Computed values

At the DFT-r2SCAN level, Ba2BiO6Sc (R-3) (-1% biaxial strain in the (0001) plane) (remark: doubtful) shows a lowest optical phonon frequency at Γ (imaginary shown as negative) of -32.31 1/cm.

At the r²SCAN+D3(BJ) level, Al3BiInP3 (P3m1) (at 3 GPa) shows a density of states within about 0.2 eV of the Fermi energy of 0.067 states/eV per atom.

According to PET-OMAD-S (machine-learned potential), lutetium oxyfluoride (Pnma) (remark: doubtful: it relaxed to a cell whose proportions differ from the given one's by over 8%; without LO-TO splitting) has a highest optical phonon frequency at Γ of 477 1/cm.

When FeSi (cubic B20, P213) at ambient pressure is measured, the highest zone-centre phonon is 454 cm⁻¹ (single crystal, 4 K, far-infrared reflectivity). At the DFT-PBEsol level, FeSi (Pm-3m) (at 12 GPa) (remark: without LO-TO splitting) shows a highest optical phonon frequency at Γ of 367 1/cm.

At the HSE06+D3 level, C3ClN (P21/m) shows a lowest optical phonon frequency at Γ (imaginary shown as negative) of 33.57 1/cm.

According to vdW-DF2, Al2B4N3P3 (C222) (remark: doubtful: it includes the strain energy of another functional's geometry) has a heat of formation of -0.47 eV atom⁻¹.

According to r²SCAN-L, Rh2TaZn (Pmmm) has a calculated band gap of 0.00 eV.

At the PET-MAD-S 1.6 (machine-learned potential) level, BiCoZr (F-43m) (+2% uniaxial strain along [110]) shows a strain energy of 3.543 meV/atom and a σ_uniaxial (tensile > 0) of 2.849 GPa.

At the PET-OMat-S (machine-learned potential) level, Sr2Mg2Au2Si3Ge (C2) shows a compression modulus of 65 GPa.

According to optB88-vdW, Si3Sn (I4/mmm) has a V/N of 19.8 Å^3/atom.

According to BEEF-vdW, ScAlWO6 (P-31c) (remark: without LO-TO splitting) has a highest optical phonon frequency at Γ of 787 1/cm.

In the lab, unstrained AgAlSe2 (I-42d) shows a volume of 23.83 Å³/atom (diffraction). At the DFT-r2SCAN level, chalcopyrite silver aluminum selenide (-1% uniaxial strain along [001]) shows a V/N of 24.6 Å^3/atom.

According to SevenNet-l3i5 (machine-learned potential), MoFe2AlN (P4/mmm) has a GH of 79.12 GPa, a Young's modulus (Voigt–Reuss–Hill average) of 215.9 GPa, a c11 of 377.9 GPa, a c12 of 293.3 GPa, a c13 of 172.0 GPa and a c33 of 380.0 GPa.

At the HSEsol level, KNa4CuO2Se (P4/mmm) (-1.5% uniaxial strain along [001]) shows a calculated band gap of 2.79 eV.

At the MACE-MPA-0 (machine-learned potential) level, Sb4SnTl2Zn (I-42m) shows a V/N of 35.1 Å^3/atom.

According to PET-OMat-S+D3(BJ) (machine-learned potential), AlGaI6Sn (R3) has a V/N of 39.6 Å^3/atom.